First-principles data

At the PBEsol level, tetragonal AlScZr₂ (P4mm, no. 99) shows an energy of formation of -0.2 eV/atom.
According to rev-vdW-DF2, orthorhombic Cd₃SSeTe (Imm2, no. 44) has a mean electron mass of 0.04 m_e.
At the r2SCAN level, LaPt5 (Cmmm) shows a density of states within about 0.4 eV of the Fermi level of 0.636 states/eV per atom.
At the PBE0+SOC level, rhombohedral Ca₄HIN₂ (R-3m, no. 166) shows an elastic constant C33 of 82.52 GPa, an elastic constant C44 of 28.18 GPa, a Poisson's ratio (Hill average) of 0.219, a longitudinal speed of sound in a polycrystal of 5.525 km/s, a transverse speed of sound in a polycrystal of 3.315 km/s and an elastic Debye temperature of 406.5 K.
At the OFR2 level, monoclinic AgAu₄In (C2/m, no. 12) shows an energy of formation of -0.1 eV/atom.
At the PBEsol level, trigonal HgMg₂S₄Zn (P3m1, no. 156) (remark: doubtful) shows a static permittivity of 10.
At the rev-vdW-DF2 level, monoclinic SnTe₄Zr (P2/m, no. 10) (remark: doubtful) shows a density of states within about 0.2 eV of the Fermi level of 0.538 states/eV per atom.
At the PET-MAD-S 1.6 (machine-learned potential) level, cubic Ca₄PoTe₃ (Pm-3m, no. 221) shows an energy of formation of -1.9 eV/atom.
At the PBEsol level, Zr3As4 (I-43d) shows a volume of 19 Å³/atom.
At the r2SCAN level, trigonal AlAsGa₃N₃ (P3m1, no. 156) shows an energy of formation of -0.4 eV/atom.
According to vdW-DF3-opt1, tetragonal PdSi₃Ti₄ (P4/mmm, no. 123) has a volume of 14 Å³/atom.
According to PET-OMAD-S (machine-learned potential), tetragonal HgK₂Se₄Sn (I-42m, no. 121) has a volume of 28 Å³/atom. Experimentally, it has a volume of 28.27 Å³/atom (diffraction).